r²SCAN0 gives GaYBa₂Te₅ (Cmc2₁, No. 36) a calculated minimum vertical gap between the valence and conduction bands of 1.98 eV. In experiments on it, the band gap is 1.08 eV (powder, diffuse reflectance).
hybrid DFT (HSE06) predicts that lithium manganese(II) phosphate (Pnma, No. 62) (lattice parameters and atomic positions from r2SCAN+U) (remark: on the structure from r²SCAN+U) has an electronic dielectric constant of 2.79.
vdW-DF2, Reuss's bound, as under hydrostatic pressure predicts that yttrium barium cuprate (Pmmm, No. 47) has a bulk modulus of 91 GPa. Experimentally, it has a bulk modulus of 106 GPa (powder, 0 K, ultrasonic pulse-echo).
hybrid DFT (HSE06) gives U3Si (I4/mcm) a U spin moment of 1.28 μB.
vdW-DF2 gives B1 lead monosulfide a bulk modulus of 47 GPa. Experimentally, PbS (Fm-3m) has a bulk modulus of 59.33 GPa (rock salt, single crystal, from stiffness constants).
r²SCAN+rVV10 predicts that Ag₈SiS₆ (Pna2₁, No. 33) (remark: it relaxed far from the starting structure) has a formation energy per atom of -0.29 eV per atom.
DFT (PBEsol) gives In₂Na₂SiS₆ (Cc, No. 9) a formation energy per atom of -0.85 eV per atom.
revTPSS predicts that spinel mercury thiochromite has a lattice parameter a of 10.282 Å. As measured, HgCr2S4 (Fd-3m) has a = 10.206 Å (spinel).
hybrid DFT (HSE06) predicts that eta-AuSn4 (Ccce) has a volume per atom of 25.3 Å³/atom. When AuSn4 (Aea2) is measured, the volume is 24.84 Å³/atom (diffraction).
MS2 predicts that trigonal caesium bismuth bromide has a lattice parameter a of 8.047 Å and a unit-cell parameter c of 9.938 Å. Measurements on it find a = 7.967, c = 9.842 Å (layered vacancy-ordered perovskite, 300 K, powder XRD).
PBE+D3 gives TmAu2 (I4/mmm) a lattice parameter a of 3.645 Å and a unit-cell parameter c of 8.905 Å. When TmAu2 (I4/mmm) is measured, a = 3.648, c = 8.9 Å (MoSi2 type).
PBE+D3 predicts that Li2Mo2O5(SeO3)2 (Pmn21) has a formation energy per atom of -1.63 eV per atom.
DFT-LDA gives CsCl-type iron monoaluminide a stiffness matrix element C33 of 306 GPa, a stiffness matrix element C44 of 160 GPa and a stiffness matrix element C66 of 160 GPa.
B3LYP predicts that GaInO₃ II (geometry optimized with r2SCAN) has a calculated band-gap energy of 3.59 eV. Experiment gives GaInO3 (β-Ga2O3 type, C2/m) a band gap of 3.3 eV (approximate).
DFT (PBE) predicts that δ-diyttrium trisulfide has a lattice parameter a of 10.210 Å, a b-axis lattice constant of 4.041 Å, a unit-cell parameter c of 17.669 Å and a ∠(a, c) of 98.62 deg.
DD-r²SCANH with spin-orbit coupling predicts that KAsSe2 (Cc) (on the r2SCAN+rVV10 structure) has a calculated minimum vertical gap between the valence and conduction bands of 2.87 eV.
AM05 gives CsCl-type FeTi a Ti spin moment of 0.00 μB and a Fe spin moment of 0.00 μB.
r²SCAN+D4 predicts that RbH2PO4 (I-42d) has a calculated minimum vertical gap between the valence and conduction bands of 6.30 eV.
rev-vdW-DF2 predicts that thorium oxide sulfide (P4/nmm, No. 129) has a formation energy per atom of -3.22 eV per atom.
PBE0 gives GGG (Ia3̄d, No. 230) a Debye temperature of 513 K. In the lab, it shows a Debye temperature of 512 K (garnet, single crystal, from elastic constants, from measured elastic constants, Brillouin scattering).
B3LYP gives CaFe4Sb12 (Im-3) a Fe spin moment of 2.10 μB.
B3LYP predicts that CdCl2-type nickelous iodide (R3̄m, No. 166) (remark: it relaxed far from the starting structure) has a calculated band-gap energy of 2.59 eV. In experiments on it, the optical gap is 1.25 eV.
PBE0 predicts that disodium trititanate (P2₁/m, No. 11) (remark: without LO-TO splitting) has a top zone-centre optical mode of 936 cm^-1.
rev-vdW-DF2 predicts that CeB4 (P4/mbm) has a lattice parameter a of 7.163 Å and a unit-cell parameter c of 4.067 Å. Experimentally, it has a = 7.205, c = 4.09 Å (UB4 type, X-ray diffraction).
r²SCAN+D3 predicts that high-temperature Ru₂Ge₃ has a formation energy per atom of -0.35 eV per atom.
vdW-DF2 gives rocksalt ytterbium(II) sulfide (remark: the same as without the splitting, since it is a metal in vdW-DF2) a frequency of the highest optical mode at Γ with LO–TO splitting of 185 cm^-1. In experiments on YbS (Fm-3m), the zone-centre LO phonon is 272 cm⁻¹ (IR).
BLYP predicts that rocksalt strontium monotelluride has a volume per atom of 39.9 Å³/atom.
revPBE gives rhombohedral copper(I) ferrite a Fe spin moment of 3.66 μB. As measured, it has an ordered moment of 4.4 μB (for Fe, by neutron diffraction).
MS2 predicts that Fe2MnGa (Fm-3m) has a volume per atom of 11.4 Å³/atom.
DFT (r2SCAN) gives PtGd (Pnma, No. 62) a net magnetization of 3.65 μ_B/atom. In the lab, it shows a net moment of 3.35 μB/atom (at 4.2 K, from the spontaneous magnetisation).
PBE0 predicts that dithallium sulfide (R3, No. 146) has a formation energy per atom of -0.39 eV per atom. Experimentally, Tl2S (anti-CdI2 type) has a formation enthalpy of -97 kJ/mol.
optB88-vdW predicts that calcite-type vanadium(III) borate has a formation energy per atom of -2.57 eV per atom.